First-principles data

MgHg3O4 in C2 / r2SCAN+rVV10 / calculated energy gap 1.41 eV
Co2MnO5(OH) in Pmn21 / r2SCAN / calculated energy gap 0.05 eV
ReTaB in Pmma / revTPSS / calculated energy gap 0.00 eV
ZnBa2TeO6 in Fm-3m / HSE06 / calculated energy gap 2.71 eV; vs measured: ZnBa2TeO6 (12-layer polytype, R-3m): band gap 3.52 eV (powder, UV-visible absorption)
Ni3Sr6O11 in Immm / r2SCAN / calculated energy gap 0.00 eV
CuBe2GaSe4 in I-4 / HSE06 / calculated energy gap 2.49 eV
Ba2Sr2CaB3O9Cl in C222_1 / r2SCAN / calculated energy gap 4.69 eV
AlGeSe in P-3m1 / HSE06 / calculated energy gap 1.14 eV
ScGe3N5 in P2_1 / r2SCAN / calculated energy gap 3.16 eV
La4Fe6O15 in Cm / r2SCAN / calculated energy gap 1.54 eV
Mn5O8 in R-3 / HSE06 / calculated energy gap 2.24 eV
AlInTeSe in R3m / HSE06 / calculated energy gap 0.97 eV
ZrB8 in P-1 / r2SCAN / calculated energy gap 0.00 eV
chalcopyrite AgInS2 in I-42d / r2SCAN / calculated energy gap 0.78 eV; vs measured: band gap 1.87 eV (chalcopyrite, 300 K)
ZrGe7 in R-3m / r2SCAN / calculated energy gap 0.00 eV
Bi3SrBa2Li3 in P6_3/mcm / HSE06 / calculated energy gap 1.11 eV
PbGeF6 in R-3 / HSE06 / calculated energy gap 6.84 eV
InScSb2 in P3m1 / r2SCAN+rVV10 / calculated energy gap 0.00 eV
MoH2F8 in Cmc2_1 / HSE06 / calculated energy gap 5.42 eV
Os2Na3Sb5 in P1 / r2SCAN / calculated energy gap 0.09 eV
GaZn2SbN4 in I-4m2 / r2SCAN+rVV10 / calculated energy gap 0.00 eV
In2Si in C2/m / r2SCAN / calculated energy gap 0.00 eV
Mg3Bi2 in R-3 / HSE06 / calculated energy gap 0.65 eV; vs measured: Mg3Bi2 (amorphous): optical gap 0.26 eV (film, 85 K, as deposited, unannealed, optical absorption)
Bi2FeO5 in P1 / r2SCAN+U+rVV10 / calculated energy gap 0.22 eV